Simulation summary

1. cadmium pyrovanadate (Cd2V2O7) (C2/m, monoclinic), -1.2% biaxial strain in the (001) plane: DFT (PBEsol) calculated smallest direct gap 2.445 eV
2. Mn5CdSe (P4/mmm, tetragonal): WC calculated band gap 0.0 eV
3. Mn2AlB2 MAB phase (Cmmm), +2.4% uniaxial strain along [100]: PW91 calculated band gap 0.0 eV; vs expt.: unstrained Mn2AlB2 (Cmmm): band gap = 0 eV (metallic, no gap)
4. fluorite-type SrCl2 (Fm-3m), +0.75% shear strain between [110] and [001]: DFT (r2SCAN) calculated band gap 5.7 eV; vs expt.: unstrained SrCl2 (Fm-3m): band gap = 7.5 eV